DFT results

Within r2SCAN, Cr2NiS4 [I41/amd] is found to have a mean atomic volume of 16.8 Å^3/atom. MgO4V2 [I41/amd] was studied in r2SCAN, where its calculated smallest direct gap equals 0.39 eV. ClSe2TlW [Pca21] was studied in HSE06, where its calculated E_gap equals 2.02 eV. NaCl-type neptunium mononitride was studied in r2SCAN, where its ρ equals 13.63 g/cc and its E_coh per atom equals 6.13 eV atom⁻¹. Experimentally, NpN (Fm-3m) has a density of 14.19 g/cm³ (cubic). BaPd2Pb2 [P4/nmm] was studied in r2SCAN, where its mean atomic volume equals 26.2 Å^3/atom. Within r2SCAN, Ce2NTe [R-3m] is found to have a ρ of 7.38 g/cc, a decomposition energy ΔEd (compound minus competing phases) of 152 meV atom⁻¹, an E_coh per atom of 5.31 eV atom⁻¹ and a total density of states (TDOS) at EF of 0.63 per eV per atom. Within r2SCAN+rVV10, Ba3Fe2H4O9 [P1] is found to have a maximum magnetic moment on an individual atom of 3.66 μ_B, a magnetisation μ0M of 0.00 T and a lowest energy among non-FM spin configurations, referenced to FM of -3 meV per magnetic atom. C5H4O2S2 [P-1] was studied in r2SCAN+D4, where its ρ equals 1.66 g/cc and its decomposition energy ΔEd (compound minus competing phases) equals 250 meV atom⁻¹. BaHf2O6Sr [Imm2] was studied in HSE06, where its calculated E_gap equals 5.50 eV. Within r2SCAN+rVV10, RaCuSi2O6 [P4/mmm] is found to have a mean atomic volume of 14.4 Å^3/atom. Cl3Cs2ISr [Pbcm] was studied in r2SCAN+rVV10, where its mean atomic volume equals 40.9 Å^3/atom. Within r2SCAN+rVV10, CsCuMn2Sb2 [I4mm] is found to have an E_f of -0.28 eV atom⁻¹. Within r2SCAN, KLi3I4 [Pmn21] is found to have a ρ of 3.07 g/cc, a decomposition energy ΔEd (compound minus competing phases) of 39 meV atom⁻¹ and an E_coh per atom of 2.76 eV atom⁻¹. Within r2SCAN, F6KMoZn [Pmma] is found to have a ρ of 3.87 g/cc and an E_coh per atom of 4.18 eV atom⁻¹. Mg4O13S3 [P-43m] was studied in r2SCAN, where its E_f equals -2.11 eV atom⁻¹. Within HSE06, K4HfSe4 [I-42m] is found to have a calculated E_gap of 3.46 eV. Within r2SCAN+U+rVV10, tungsten(III) fluoride [Pnma] is found to have a ρ of 7.09 g/cc and a decomposition energy ΔEd (compound minus competing phases) of 10 meV atom⁻¹. Within HSE06, InTe4Tl3 [I-42m] is found to have a calculated smallest direct gap of 1.02 eV. Within r2SCAN+U, GeLi4O10SiV2 [P-4m2] is found to have an E_f of -2.52 eV atom⁻¹. Within PET-OMat, by heating in classical dynamics, F6PdPt [R-3] (temperature: 1200) is found to have a Ts (first symmetry-changing transition of the MD-averaged structure, universal ML potential) of 1050 K. V5Ga4 [P63/mcm] was studied in PBE, where its modulus of rigidity equals 92 GPa and its elastic modulus (E) equals 230 GPa. Within r2SCAN, diaspore (aluminium oxide hydroxide) is found to have a mean atomic volume of 7.3 Å^3/atom. Experimentally, it has a volume of 7.38 Å³/atom (diffraction). Within r2SCAN, FeKSe5Ti2 [P21/m] is found to have a ρ of 4.74 g/cc, a decomposition energy ΔEd (compound minus competing phases) of 33 meV atom⁻¹, an E_coh per atom of 4.21 eV atom⁻¹ and a total density of states (TDOS) at EF of 0.29 per eV per atom. CdSbTeY [P3m1] was studied in HSE06, where its calculated E_gap equals 0.52 eV.